Simulation summary

* TiSnS4 (Cmmm, #65): DFT (PBEsol) volume 21.0 Å³ per atom
* AlCu (R-3m, #166), biaxial ε∥ = +0.5%, (10-10) plane: DFT (PBE) (remark: doubtful) mean Fermi velocity 7.682 10⁵ m/s
* LiLaPbP2 (Pmmm, #47): DFT (PBE) formation energy -0.72 eV per atom
* NiCo2S4 (C2/m): PET-OMat-S (machine-learned potential) formation energy -0.38 eV per atom
* Zr3Te2S (R32, #155): DFT (PBE) lowest optical phonon at the zone centre (negative if imaginary) 112.7 cm⁻¹
* BiSb3Se2Te4 (Imm2, #44), 0.5 GPa: r2SCAN meta-GGA volume 30.3 Å³ per atom
* La2AgInSb4 (P-4m2, #115), 1.5 GPa: PET-MAD-S 1.6 (machine-learned potential) volume 27.3 Å³ per atom
* rock salt InN (Fm-3m, #225): r2SCAN meta-GGA volume 12.6 Å³ per atom; vs lab value: InN (P63mc): volume = 15.39 Å³/atom (diffraction)
* Pt4SSe4Te3 (P3m1, #156), biaxial ε∥ = +0.75%, (0001) plane: DFT (PBE) (remark: doubtful: the average over energy may be far from the value at the Fermi level itself, and can even change the other way) density of states within about 0.4 eV of the Fermi level 0.313 states/eV per atom
* SnGeSi14 (P-42m, #111), (001) biaxial strain, ε∥ = +1.6%, ε⊥ = 0: DFT (PBE) mean distance to the nearest neighbour 2.417 Å, shortest distance from Si to its first shell of neighbours 2.396 Å, longest distance from Si to its first shell of neighbours 2.573 Å
* TaMoRhCo (Pmmm), at 7.5 GPa: DFT (PBE) volume 14.1 Å³ per atom
* TiB (Pnma), +1% biaxial strain in the (100) plane: DFT (PBE) lattice constant a 6.085 Å, lattice constant b 3.082 Å, lattice constant c 4.614 Å, density 4.504 g/cm³, mean distance to the nearest neighbour 2.090 Å, shortest distance from Ti to its first shell of neighbours 2.360 Å; vs lab value: TiB (Pnma): a = 6.14, b = 3.06, c = 4.57 Å (polycrystal, Debye-Scherrer X-ray powder diffraction, on the paper's own axes); unstrained TiB (orthorhombic, Pnma): density = 4.56 g/cm³ (theoretical (X-ray) density)